Crystal	Symmetry	System	Functional	Result	experiment
Li2SO4·H2O	P21	-	r2SCAN+rVV10	V/N 9.9 Å3/atom	volume = 10.33 Å³/atom (diffraction)
C3H8S2	P21/c	-	r2SCAN+D4	B0 9 GPa	-
Cr2YB6	Immm	spin polarization neglected	r2SCAN	V/N 9.1 Å3/atom	-
SnPbO4	I-4	-	AFQMC on cohesion (against r2SCAN)	AFQMC correction to E_coh 0.15 eV per atom	-
Ag2BaS2	P-3m1	-	r2SCAN+rVV10	V/N 23.6 Å3/atom	volume = 23.97 Å³/atom (diffraction)
Mo2MgO4	Fd-3m	u: 4.0, double counting: following, bands: r2scan, kelvin: 600	r2SCAN+DMFT at 600 K with U = 4 eV, paramagnetic	DMFT gap in the paramagnetic phase 0.0 eV; largest long-lived local moment along one axis in paramagnetic DMFT 1.51 Bohr magnetons; maximum instantaneous local moment along a single axis (DMFT) 2.19 Bohr magnetons	-
Ba2ZnSi2O7	C2/c	-	the RPA on the volume (on r2SCAN's orbitals)	V0 (RPA) 14.93 Å3/atom	volume = 14.81 Å³/atom (293 K, diffraction)
TiCd2O4	P4322	-	r2SCAN	mass per unit volume 6.13 g/cm³; decomposition energy ΔEd (compound minus competing phases) 32 meV/atom; atomization energy per atom 4.74 eV per atom	-
PtLa2Na2O6	C2	-	r2SCAN	B0 120 GPa	-
PtMn3Ti4	Pmmm	-	r2SCAN	formation enthalpy -0.37 eV per atom	-
CoNb4Si	P4/mcc	(110)-oriented surface, spin polarization neglected	PBEsol	E_surf 2.83 J/m²	-
Zr2HfN4	Cmcm	-	r2SCAN	V/N 12.2 Å3/atom	-
scheelite VScO4	-	-	derived from the RPA on formation and cohesion (on r2SCAN's orbitals)	ΔEf per O atom (RPA) -4.49 eV	-
SnCaSr	Pnma	-	r2SCAN+rVV10	theoretical smallest direct gap 0.55 eV	-
Hf2N	P42/mnm	-	r2SCAN	formation enthalpy -1.35 eV per atom	-
BiZr8	I4/mmm	(100)-oriented surface	r2SCAN	E_surf 1.55 J/m²	-